{"formula": "(110)-oriented CsCl-type NiMn surface", "case": "8.3 Å film", "xc": "DFT-PBE", "average distance from each atom to its closest neighbor [Å]": 2.474, "z_max − z_min of the slab's atomic positions [Å]": 6.306, "minimum interatomic distance [Å]": 2.417}
{"formula": "GaAlN2", "sg": "P3m1", "xc": "DFT-r2SCAN", "static dielectric constant κ": 8.9}
{"formula": "SnPt3S6Se2", "sg": "P3m1", "case": "I substituting for Se (site 2 of 2), 1 in 6", "xc": "DFT (LDA)", "remark": "doubtful: it includes the strain energy of another functional's geometry", "substitution energy [eV]": 0.41}
{"formula": "(001)-oriented B1 PbTe surface", "case": "12.9 Å film", "xc": "HSE06@PBE", "calculated smallest direct gap [eV]": 1.453, "experiment": "bulk PbTe (rocksalt, Fm-3m): smallest direct gap = 0.32 eV (300 K)"}
{"formula": "orthorhombic ordered Ba0.5Sr0.5RuO3", "sg": "Amm2, #38", "case": "N at the O position (site 2 of 4), 1 in 18", "xc": "MACE-MPA-0 (machine-learned potential)", "substitution energy [eV]": 2.42}
{"formula": "hexagonal LiBiBa6N2", "sg": "P-6m2, #187", "xc": "DFT-PBEsol", "mass density [g/cc]": 5.070, "average distance from each atom to its closest neighbor [Å]": 2.914, "lattice parameter a [Å]": 7.772, "cell parameter along the c axis [Å]": 6.686, "mean separation ⟨d⟩ between lithium and its 12 closest neighbors [Å]": 4.005, "mean separation ⟨d⟩ between bismuth and its 12 closest neighbors [Å]": 3.999}
{"formula": "(100)-oriented orthorhombic KLaC2O6 surface", "sg": "Pmn21, #31", "case": "5.1 Å film", "xc": "SevenNet-0 (machine-learned potential)", "γ_surf [J/m2]": 0.58}
{"formula": "(001)-oriented tetragonal OsO2 surface", "sg": "P42/mnm, #136", "case": "6.4 Å film", "xc": "PW91", "DOS within ~0.2 eV of EF [states/eV per atom]": 0.539}
{"formula": "ScInO3", "sg": "R-3", "case": "(0001) surface, 14.4 Å film", "xc": "DFT (LDA)", "calculated bandgap energy [eV]": 2.99}
{"formula": "rhombohedral ordered In0.5Ga0.5Se", "sg": "R3m, #160", "case": "freestanding sheet, 4 layers", "xc": "PBE+D3(BJ)", "remark": "doubtful", "electron affinity [eV]": 4.41}
{"formula": "tetragonal AuBr", "sg": "P42/ncm, #138", "xc": "PBE+D3(BJ)", "volume [Å3/atom]": 27.2, "experiment": "volume = 28.02 Å³/atom (diffraction)"}
{"formula": "monoclinic ZrPtSe2Te2", "sg": "Pm, #6", "case": "freestanding sheet, 2 layers", "xc": "DFT-PBEsol", "DOS within ~0.2 eV of EF [states/eV per atom]": 0.157}
{"formula": "(111)-oriented cubic CrAu3 surface", "sg": "Pm-3m, #221", "case": "4.7 Å film", "xc": "DFT-r2SCAN", "spin polarization P close to the Fermi level [%]": 43.42, "highest spin magnetic moment among all atomic sites [μ_B]": 4.052}
{"formula": "rhombohedral PbCdSeTe", "sg": "R3m, #160", "case": "P at the Te position, under +3% of biaxial strain in the (0001) plane (on the ordered crystal's own axes), 1 in 7", "xc": "PET-OMat-S (machine-learned potential)", "substitution energy [eV]": 1.24}
{"formula": "TiSi", "sg": "Pnma", "case": "under +2.4% of biaxial strain in the (100) plane", "xc": "DFT-r2SCAN", "DOS within ~0.4 eV of EF [states/eV per atom]": 0.389}
{"formula": "(010)-oriented rhombohedral ordered PbS0.2Se0.4Te0.4 surface", "sg": "R3m, #160", "case": "8.8 Å film", "xc": "DFT-PBE", "remark": "doubtful: it includes the strain energy of another functional's geometry", "γ_surf [J/m2]": 0.24}
{"formula": "orthorhombic ordered Hf0.75Zr0.25O2", "sg": "Amm2, #38", "case": "vanadium at the Hf position (site 2 of 2), 1 in 6", "xc": "DFT-PBEsol", "total magnetic moment per cell [μ_B]": 1, "highest spin magnetic moment among all atomic sites [μ_B]": 0.944}
{"formula": "(110)-oriented zincblende Sn0.5Ge0.5 surface", "case": "4.3 Å film, hydrogen-capped", "xc": "DFT-PBE", "surface energy γ relative to the bulk crystal and gas-phase H2 [J/m2]": 0.405}
{"formula": "trigonal Ga3ScAl2N6", "sg": "P31m, #157", "case": "Pb at the Ga position, 16.7% Pb", "xc": "DFT (LDA)", "total magnetic moment per cell [μ_B]": 0.916, "highest spin magnetic moment among all atomic sites [μ_B]": 0.143}
{"formula": "hcp Pd", "sg": "P63/mmc", "case": "(10-10) surface, 14.1 Å film", "xc": "DFT (LDA)", "remark": "doubtful: it includes the strain energy of another functional's geometry", "γ_surf [J/m2]": 1.91, "experiment": "Pd (fcc, Fm-3m): mean surface energy = 2.1 J/m²"}
{"formula": "orthorhombic RuSeTe", "sg": "Pmn21, #31", "xc": "rSCAN", "harmonic average of the effective mass of holes over crystal directions [mₑ]": 0.597}
{"formula": "(10-10)-oriented wurtzite GaAs surface", "case": "13.7 Å film", "xc": "DFT (LDA)", "VBM depth below vacuum [eV]": 5.06, "experiment": "GaAs (F-43m): ionisation energy = 5.5 eV (photoemission threshold)"}
{"formula": "orthorhombic ordered Si0.5Ge0.5O2", "sg": "Cmmm, #65", "case": "under -2.25% of biaxial strain in the (001) plane ({001} on the underlying tetragonal axes)", "xc": "DFT (LDA)", "calculated largest eigenvalue gap in the neighborhood of the Fermi level [eV]": 3.320, "calculated HOMO-LUMO energy gap ΔEHL [eV]": 3.320}
{"formula": "orthorhombic Li4MoFe3P4", "sg": "Amm2, #38", "xc": "DFT-PBE", "DOS within ~0.4 eV of EF [states/eV per atom]": 0.496, "spin polarization P close to the Fermi level [%]": -29.65, "highest spin magnetic moment among all atomic sites [μ_B]": 1.397}
{"formula": "antifluorite K2Se", "xc": "DFT (LDA)", "volume [Å3/atom]": 34.2, "experiment": "volume = 37.69 Å³/atom (diffraction)"}
{"formula": "NiAs-type CrTe", "sg": "P63/mmc, #194", "xc": "DFT-PBEsol", "lattice parameter a [Å]": 4.051, "cell parameter along the c axis [Å]": 5.999, "mass density [g/cc]": 6.996, "average distance from each atom to its closest neighbor [Å]": 2.778, "minimum interatomic distance [Å]": 2.778, "experiment": "a = 3.98, c = 6.21 Å (NiAs type (B8))"}
{"formula": "Fe2NiO3", "case": "(001) slab, about 13 Å thick, with Cu for the outermost Fe", "xc": "DFT-PBEsol", "DOS within ~0.2 eV of EF [states/eV per atom]": 0.538, "spin polarization P close to the Fermi level [%]": -32.55, "highest spin magnetic moment among all atomic sites [μ_B]": 3.686}
{"formula": "ZnAl2O4 spinel", "sg": "Fd-3m", "case": "neutral Zn vacancy, 28-atom cell", "xc": "DFT-PBEsol", "average displacement of first-nearest-neighbor atoms away from the defect site [Å]": 0.089, "maximum host-atom displacement [Å]": 0.092}
{"formula": "ordered Mo0.75W0.25S2", "case": "freestanding sheet", "xc": "HSEsol", "electron affinity [eV]": 4.16}
{"formula": "trigonal MgZn4CdO6", "sg": "P3m1, #156", "xc": "MACE-MPA-0 (machine-learned potential)", "G_VRH [GPa]": 33.34, "VRH-averaged elastic modulus E [GPa]": 91.25, "elastic tensor component C11 [GPa]": 161.9, "elastic tensor component C12 [GPa]": 93.00, "elastic tensor component C13 [GPa]": 86.89, "elastic tensor component C33 [GPa]": 185.1}
{"formula": "monoclinic GaSe", "sg": "C2/m, #12", "case": "freestanding sheet, 3 layers", "xc": "DFT-r2SCAN", "harmonic average of the effective mass of holes over crystal directions [mₑ]": 0.912}
{"formula": "hexagonal NbSe2", "sg": "P63/mmc, #194", "xc": "DFT (LDA)", "ΔHf [eV/atom]": -0.90}